* rhombohedral AlGa4P2Sb3 [R3m]: r2SCAN average volume per atom 25.3 Å³/atom
* LiCu2Si [Fm-3m], at 5 GPa: PBEsol average volume per atom 11.1 Å³/atom; vs lab value: LiCu2Si (Fm-3m) at ambient pressure: volume 12.04 Å³/atom (diffraction)
* triclinic RbSeO4 [P-1]: r2SCAN (remark: doubtful: it relaxed to a cell whose proportions differ from the given one's by over 8%) average volume per atom 18.1 Å³/atom
* chalcopyrite TlCuTe2, -1.5% equibiaxial strain in (001): r2SCAN average volume per atom 31.1 Å³/atom